Computed values

Q: What does r²SCAN give for Ga2AgKS4 in I-42m?
A: The lowest zone-center optical phonon frequency (negative if imaginary) is 39.27 cm^-1, the one-third of the trace of the high-frequency dielectric tensor is 5.127 and the n_avg (long-wavelength limit, mean over directions) is 2.264.

Q: What does HISS give for Be2Si in Fm-3m?
A: The lowest zone-center optical phonon frequency (negative if imaginary) is 383.3 cm^-1.

Q: What does GGA-PBEsol give for Ru2CaS6 in P-31m?
A: The E_f is -0.67 eV/atom.

Task: estimate the r²SCAN result for Cd3Be2STe4 in Imm2 (remark: without LO-TO splitting).
Answer: highest optical phonon frequency at Γ 516 cm^-1

Task: estimate the optB88-vdW result for GaZn2AgS4 in I-42m.
Answer: calculated energy gap 1.43 eV

Q: What does GAM give for PbZnAg2O4 in I-4 (remark: doubtful: it relaxed to a cell whose proportions differ from the given one's by over 8%)?
A: The E_f is -0.58 eV/atom.

Q: What does GGA-PBEsol give for B7As2Sb5 in R3m?
A: The transverse acoustic velocity v_T in polycrystalline form is 3.961 km/s and the elastic Debye temperature θ_D is 509.0 K.

Q: What does r²SCAN give for ordered Hf0.5Zr0.5O2 in I-4m2 (under an applied pressure of 10 GPa)?
A: The lowest zone-center optical phonon frequency (negative if imaginary) is 120.5 cm^-1, the direction-averaged lattice contribution to the thermal conductivity at 300 K is 8.406 W m-1 K-1, the κ_L perpendicular to c at 300 K is 10.76 W m-1 K-1, the phonon thermal conductivity along the c-axis at 300 K is 3.704 W m-1 K-1 and the average κ_L at 300 K (isotopically pure) is 8.438 W m-1 K-1.

Task: estimate the GGA-PBEsol result for KNaMg2Si4O10F2 in C2/m.
Answer: cell volume per atom 12.2 A^3/atom
In experiments on KNaMg2Si4O10F2 (C2/m), the volume is 12.02 Å³/atom (diffraction).

Task: estimate the HSE03 result for Rh3Ti in Pm-3m (uniaxially strained by +1.5% along [111]) (remark: without LO-TO splitting).
Answer: highest optical phonon frequency at Γ 239 cm^-1

Task: estimate the MS1 result for SnPdEr in P-62m (remark: doubtful: it includes the strain energy of another functional's geometry).
Answer: E_f -1.14 eV/atom

Task: estimate the DD-RSH-CAM result for AlB2As3 in P3m1.
Answer: calculated smallest direct gap 1.601 eV

Task: estimate the SevenNet-0 (machine-learned potential) result for GaAl4Sb3As2 in R3m (remark: without LO-TO splitting).
Answer: highest optical phonon frequency at Γ 319 cm^-1

Q: What does HSE give for CuSr2O3 in Immm (+1.2% (001) biaxial strain)?
A: The lowest zone-center optical phonon frequency (negative if imaginary) is 115.7 cm^-1.

Q: What does HISS give for ordered Pb2CdSe1.5S1.5 in C2?
A: The calculated energy gap is 1.21 eV.

Q: What does HSE give for Ge2BiInSe5 in Cm?
A: The E_f is -0.31 eV/atom.

Q: What does LDA give for WSc2B6 in P6/mmm?
A: The calculated energy gap is 0.00 eV.

Q: What does LDA+SOC give for Al2GaMn in I4/mmm?
A: The density of states N(E) averaged over approximately E_F ± 0.2 eV is 0.462 states/eV per atom, the maximum site-projected spin moment is 1.840 μ_B and the largest orbital moment magnitude on any atom is 0.007 μ_B.

Task: estimate the r²SCAN result for half-Heusler PdTiGe.
Answer: lattice parameter a 5.921 Å, crystal density 7.260 g/cm^3 and average nearest-neighbor distance 2.564 Å

Q: What does GGA-PBEsol give for V2Ni3CoSi6 in Fmm2?
A: The cell volume per atom is 13.0 A^3/atom.

Task: estimate the r²SCAN result for Al3Ru2Rh in P4/mmm.
Answer: ρλ figure of merit for c-axis transport 10.36 10⁻¹⁶ Ω m²

Q: What does Stillinger-Weber (force field) give for ordered CdS0.75Se0.125Te0.125 in R3m (uniaxially strained by +1% along [0001])?
A: The strain energy per atom is 0.802 meV atom⁻¹ and the tension-positive uniaxial stress is 0.980 GPa.

Q: What does HSE give for BaCaAu2Ag2 in P-3m1 (at 4 GPa)?
A: The cell volume per atom is 24.5 A^3/atom.

Q: What does PET-OMat-S+D3(BJ) (machine-learned potential) give for hexagonal BaBr2 (uniaxially strained by -3% along [1-100])?
A: The cell volume per atom is 33.6 A^3/atom.
When unstrained BaBr2 (Pnma) is measured, the volume is 33.90 Å³/atom (diffraction).